Simulation summary

Crystal  Space group  Theory  Shear modulus [GPa]  Young's modulus [GPa]  measured
CaNb4O8  No. 8  DFT (r2SCAN)  98  249  -
YGeH  No. 63  DFT (r2SCAN)  52  130  -
Mn6Co6Ga3Ge  R-3m  DFT (r2SCAN)  71  184  -
TbSnTe  No. 129  DFT (r2SCAN)  35  88  -
Pr3Mg2Ga9  Immm  DFT (r2SCAN)  46  113  -
Sn4Sb2P  No. 166  r2SCAN+rVV10  35  85  -
Zr3InN  Cmcm  DFT (r2SCAN)  79  198  -
Hf2Ta2C3  No. 12  DFT (r2SCAN)  157  384  -
Co5Al6  P-3m1  DFT (r2SCAN)  108  261  -
SnSb2Te3  No. 156  DFT (r2SCAN)  18  45  -
PbSb2O6-type CaSb2O6  P-31m  r2SCAN+rVV10  59  152  -
β′-AgZn  Pm-3m  DFT (r2SCAN)  27  74  -
SmAg2Zn3  P6/mmm  DFT (r2SCAN)  41  108  -
Cu2MnAl Heusler alloy  No. 225  DFT (r2SCAN)  54  143  shear modulus 50.9 GPa (300 K, Hill average of the elastic constants measured by Michelutti et al.), Young's modulus 132.2 GPa (300 K, Hill average of the elastic constants measured by Michelutti et al.)
FeVO4-I  -  r2SCAN+U  43  113  -
CaGdAlO4  No. 39  DFT (r2SCAN)  103  255  -